DFT results

Experiment gives BaFeO10Si4 (P4/ncc) a bulk modulus of 62 GPa (gillespite I (tetragonal), single crystal, isothermal, static compression).
Q: What does HSE06 give for BaFeO10Si4 [P4/ncc, no. 130]?
A: The bulk modulus B0 is 88 GPa.

Experiment gives LaSi (Pnma) a formation enthalpy of -0.65 eV/atom (298 K).
Task: estimate the r²SCAN result for FeB-type LaSi [Pnma, no. 62].
Answer: formation energy from the elements -0.79 eV per atom

Q: What does LDA give for Ba3Gd2P4S16 [Pbcn, no. 60]?
A: The formation energy from the elements is -1.25 eV per atom.

When ScF3 (Pm-3m) is measured, the bulk modulus is 61 GPa (290 K, neutron powder diffraction).
Task: estimate the GGA-PBEsol result for ScF3 [Pm-3m].
Answer: bulk modulus B0 96 GPa

Experimentally, InKSe2 (C2/c) has a volume of 31.17 Å³/atom (diffraction).
Task: estimate the HSEsol result for InKSe2 [C2/c, no. 15].
Answer: atomic volume 31.3 Å³ per atom

As measured, Gd3Ga5O12 (Ia-3d) has a = 12.383 Å (garnet, single crystal, Czochralski-grown, slightly contaminated during growth).
Task: estimate the rev-vdW-DF2 result for Gd3Ga5O12 [Ia-3d].
Answer: a-axis lattice constant 12.439 Å

In the lab, Br2Co (P-3m1) shows an ordered moment of 2.86 μB (for Co, 4.2 K).
Q: What does revPBE+D3 give for Br2Co [P-3m1, no. 164] (remark: D3 may have made this false)?
A: The spin moment of cobalt is 2.46 μ_B.

Task: estimate the r²SCAN result for CSnZr2 MAX phase [P6_3/mmc, no. 194].
Answer: formation energy from the elements -0.88 eV per atom